Calculated properties

- LaPS [Pnma]: hybrid DFT (HSE06) mean atomic volume 22.9 Å^3/atom
- O2BrF [Cc], at 1 GPa: DD-RSH-CAM calculated band gap 6.64 eV
- alpha-germanium monotelluride [R3m], [1-100], [11-20] shear strain component = +3%: HSE12 calculated band gap 0.55 eV [observed: unstrained GeTe (distorted rock salt, R3m): band gap = 0.6 eV]
- Ga2AsBi [I-42d], at 4.5 GPa: SOGGA11-X calculated band gap 1.71 eV
- Ba2CdSe3 [Pnma], with the lattice vectors of Ba2CdS3: DFT (r2SCAN) nearest-neighbor distance averaged over all atoms 2.804 Å, average first-shell bond length around the Se site 2.612 Å
- AuGa2PSe2 [I-4m2]: DFT (r2SCAN) ρ 6.302 g/cm3, nearest-neighbor distance averaged over all atoms 2.434 Å, unit cell dimension a 3.926 Å, lattice parameter c 17.96 Å, mean bond length between the Au site and its 4 nearest neighbours 2.599 Å
- Co4Fe3Ni [P-4m2], at 6 GPa: DFT (r2SCAN) average DOS within approximately ±0.2 eV of the Fermi level 0.564 states/eV per atom, degree of spin polarisation around E_F -47.20 %, largest atomic spin magnetic moment 2.958 μ_B, element-resolved orbital moment for the most magnetic element 0.051 μ_B
- GeS2 (germanium(IV) sulfide) [I-42d], +1.5% uniaxial strain parallel to [001]: hybrid DFT (HSE06) mean atomic volume 24.7 Å^3/atom [observed: unstrained GeS2 (I-42d): volume = 22.88 Å³/atom (diffraction)]
- YIr2GeP [I4mm]: MACE-MPA-0 (machine-learned potential) lowest q = 0 optical phonon frequency ν_opt (minus sign if imaginary) 82.57 cm^-1
- C6H10O6 [C2], at 6 GPa: DFT (r2SCAN) (remark: doubtful) average electron effective mass 5.88 m₀
- Au5In2Sn2 [P-3m1], at 0.5 GPa: DFT (LDA) (remark: doubtful: it relaxed to a cell whose proportions differ from the given one's by over 8%) mean atomic volume 20.3 Å^3/atom
- 36H-silicon carbide [P3m1], +1% biaxial strain in (0001), no Poisson relaxation: optB86b-vdW calculated smallest valence-to-conduction band gap at the same k-point 2.967 eV [observed: unstrained SiC (3C, F-43m): smallest direct gap = 6.0 eV (298 K)]
- AgSc2CSn [P4/mmm]: DFT-PBEsol ρ 6.254 g/cm3, nearest-neighbor distance averaged over all atoms 2.393 Å, unit cell dimension a 4.466 Å, lattice parameter c 4.373 Å, mean bond length between the Ag site and its 2 nearest neighbours 2.186 Å
- Fe2PtNiN [P4/mmm], at 15 GPa: DFT-PBEsol magnetic moment per atom 1.17 Bohr magnetons per atom
- VAg8 [I4/mmm]: DFT-PBEsol calculated band gap 0.00 eV
- Ba2PtPdSn4 [Amm2]: DFT-PBEsol formation enthalpy -0.77 eV per atom
- Y2Hf2Ir3 [R-3m]: TM (remark: doubtful: it includes the strain energy of another functional's geometry) formation enthalpy -0.80 eV per atom
- FeTi2S4 [F-43m], -1.5% (111) biaxial strain: PET-OMat-S (machine-learned potential) mean atomic volume 17.6 Å^3/atom
- ZnS (zinc sulphide) [P63mc], at 10 GPa: hybrid DFT (HSE06) ΔV/V_0 -9.972 %
- Sb2Si3S9 [P63/m], +2% biaxial strain in the (0001) plane, other dimensions held: DD-PBE0 calculated smallest valence-to-conduction band gap at the same k-point 2.938 eV
- Pt7Ge [Fm-3m], -1% uniaxial strain parallel to [110]: DFT (r2SCAN) ρ 19.55 g/cm3, nearest-neighbor distance averaged over all atoms 2.759 Å, shortest Ge–X distance (X in the first shell) 2.759 Å, maximum first-shell Ge–neighbour separation r_max 2.799 Å, average transverse strain 0.407 %
- Mn2SnPb3 [Fmm2], +1.2% (001) biaxial strain: rev-vdW-DF2 magnetic moment per atom 0.94 Bohr magnetons per atom
- LaGa2 [P6/mmm], [1-100] axis strained by +2%, remaining dimensions unchanged: MS2 average DOS within approximately ±0.2 eV of the Fermi level 0.525 states/eV per atom, mean Fermi velocity ⟨v_F⟩ 4.856 10⁵ m/s, elastic strain energy 4.564 meV/atom, σ (uniaxial, tension positive) 3.136 GPa
- YGe3O6H3 [R3m]: MACE-MPA-0 (machine-learned potential) mean atomic volume 15.5 Å^3/atom
- Lu5Ru4In [P4/mmm]: r2SCAN+SOC calculated band gap 0.00 eV
- Sr2Zn3GaSn4 [P-4m2]: DFT (r2SCAN) (remark: doubtful) average DOS within approximately ±0.2 eV of the Fermi level 0.217 states/eV per atom
- Ti3Ru3GeSi2 [P-62m]: DFT-PBEsol average DOS within approximately ±0.2 eV of the Fermi level 0.583 states/eV per atom, modulus of rigidity (Hill average) 90.12 GPa, Young's modulus (Voigt–Reuss–Hill average) 236.6 GPa, C11 346.6 GPa, C12 146.6 GPa, C13 168.2 GPa
- YBr3 [P63/m]: DFT (r2SCAN) (remark: doubtful: it relaxed to a cell whose proportions differ from the given one's by over 8%) mean atomic volume 34.2 Å^3/atom
- Co2RhNi2Al5 [P4mm]: AM05+SOC (remark: doubtful) magnetic moment per atom 0.01 Bohr magnetons per atom
- Fe3CoPtNi7 [Pmmm], +0.5% (001) biaxial strain: HSE12s average DOS within approximately ±0.4 eV of the Fermi level 0.232 states/eV per atom, degree of spin polarisation around E_F -24.93 %, largest atomic spin magnetic moment 3.544 μ_B
- MgCuSn2 [Cmcm]: DFT (LDA) formation enthalpy -0.02 eV per atom
- Ca2Si3O8 [C2/m]: TM mean atomic volume 10.5 Å^3/atom